DFT results

In the lab, CuGaS2 (I-42d) shows a thermal conductivity of 9.3 W/(m K) (295 K). Within r2SCAN+rVV10, chalcopyrite CuGaS2 (I-42d) (temperature: 300) is found to have a lattice thermal conductivity along [001] at 300 K obtained by solving the BTE with r2SCAN force constants of 13.45 W/mK. Within DFT-r2SCAN, Sc$_{2}$SeS$_{2}$ (Immm) is found to have a lattice thermal conductivity along [001] at 300 K obtained by solving the BTE with r2SCAN force constants of 7.31 W/mK. CuGaTeS (Cc) (temperature: 300) was studied in r2SCAN+rVV10, where its lattice thermal conductivity along [001] at 300 K obtained by solving the BTE with r2SCAN force constants equals 9.47 W/mK. ScAsO$_{3}$ (Pnma) (temperature: 300) was studied in DFT-r2SCAN, where its lattice thermal conductivity along [001] at 300 K obtained by solving the BTE with r2SCAN force constants equals 6.01 W/mK. Sc2GeTe4 (C2/m) (temperature: 300) was studied in DFT-r2SCAN, where its lattice thermal conductivity along [001] at 300 K obtained by solving the BTE with r2SCAN force constants equals 0.90 W/mK. Within DFT-r2SCAN, Mg4ZnO5 (I4/m) (temperature: 300) is found to have a lattice thermal conductivity along [001] at 300 K obtained by solving the BTE with r2SCAN force constants of 18.69 W/mK. Measurements on AgGaTe2 (I-42d) find a thermal conductivity of 1 W/(m K) (chalcopyrite, 300 K). Within r2SCAN+rVV10, chalcopyrite silver gallium telluride (temperature: 300) is found to have a lattice thermal conductivity along [001] at 300 K obtained by solving the BTE with r2SCAN force constants of 1.52 W/mK. Mg$_{2}$CdTe$_{3}$ (Imm2) (temperature: 300) was studied in r2SCAN+rVV10, where its lattice thermal conductivity along [001] at 300 K obtained by solving the BTE with r2SCAN force constants equals 5.02 W/mK. tetragonal Ag2MgSiTe4 (No. 82) (temperature: 300) was studied in DFT-r2SCAN, where its lattice thermal conductivity along [001] at 300 K obtained by solving the BTE with r2SCAN force constants equals 1.00 W/mK. GaAlSb2 (I-42d) (temperature: 300) was studied in DFT-r2SCAN, where its lattice thermal conductivity along [001] at 300 K obtained by solving the BTE with r2SCAN force constants equals 40.56 W/mK. Within DFT-r2SCAN, TiGeO4 (I41md) (temperature: 300) is found to have a lattice thermal conductivity along [001] at 300 K obtained by solving the BTE with r2SCAN force constants of 7.03 W/mK. rhodium(III) oxide (Rh$_{2}$O$_{3}$) (R-3c) (temperature: 300, grain: 20) was studied in DFT-r2SCAN, where its lattice thermal conductivity along [001] at 300 K obtained by solving the BTE with r2SCAN force constants equals 67.10 W/mK. Within DFT-r2SCAN, Ga$_{3}$BO$_{6}$ (Pnma) (temperature: 300) is found to have a lattice thermal conductivity along [001] at 300 K obtained by solving the BTE with r2SCAN force constants of 6.12 W/mK. MgCdSeS (Pna2$_{1}$) (temperature: 300) was studied in DFT-r2SCAN, where its lattice thermal conductivity along [001] at 300 K obtained by solving the BTE with r2SCAN force constants equals 5.62 W/mK. Within DFT-r2SCAN, Sc$_{2}$UO$_{6}$ (P-31m) (temperature: 300) is found to have a lattice thermal conductivity along [001] at 300 K obtained by solving the BTE with r2SCAN force constants of 10.96 W/mK. Within r2SCAN+rVV10, LaInS3 (Pnma) (temperature: 300) is found to have a lattice thermal conductivity along [001] at 300 K obtained by solving the BTE with r2SCAN force constants of 2.00 W/mK. MgCd3S4 (P-43m) (temperature: 300) was studied in DFT-r2SCAN, where its lattice thermal conductivity along [001] at 300 K obtained by solving the BTE with r2SCAN force constants equals 8.94 W/mK. monoclinic terbium orthotantalate (P2/c, No. 13) (temperature: 300) was studied in DFT-r2SCAN, where its lattice thermal conductivity along [001] at 300 K obtained by solving the BTE with r2SCAN force constants equals 8.23 W/mK. SrWN$_{3}$ (P2$_{1}$/c) (temperature: 300) was studied in DFT-r2SCAN, where its lattice thermal conductivity along [001] at 300 K obtained by solving the BTE with r2SCAN force constants equals 4.29 W/mK. Within DFT-r2SCAN, GaAlN2 (Pna21) (temperature: 300) is found to have a lattice thermal conductivity along [001] at 300 K obtained by solving the BTE with r2SCAN force constants of 110.67 W/mK. Within r2SCAN+rVV10, AuSbSe (Pca2$_{1}$) (temperature: 300) is found to have a lattice thermal conductivity along [001] at 300 K obtained by solving the BTE with r2SCAN force constants of 4.08 W/mK. Within DFT-r2SCAN, ZnBeS$_{2}$ (I-42d) (temperature: 300, grain: 250) is found to have a lattice thermal conductivity along [001] at 300 K obtained by solving the BTE with r2SCAN force constants of 21.01 W/mK. Zn$_{4}$Se$_{3}$S (I-42m) (temperature: 300) was studied in r2SCAN+rVV10, where its lattice thermal conductivity along [001] at 300 K obtained by solving the BTE with r2SCAN force constants equals 18.33 W/mK. Ga$_{4}$SnSb$_{2}$Te (I-4) (temperature: 300) was studied in r2SCAN+rVV10, where its lattice thermal conductivity along [001] at 300 K obtained by solving the BTE with r2SCAN force constants equals 12.53 W/mK.